First-principles data

NiTiSi4 [R-3m, no. 166]
functional: GGA-PBEsol
V/N: 14 Å³ per atom

Ru3W5 [Cmmm, no. 65]
functional: GGA-PBEsol
V/N: 15 Å³ per atom

zinc blende AlN, -2% [110] uniaxial strain
functional: GGA-PBEsol
V/N: 10 Å³ per atom
experimental value: unstrained AlN (P63mc): volume = 10.43 Å³/atom (diffraction)

TiLaC [Pmmn, no. 59]
functional: SG4
V/N: 20 Å³ per atom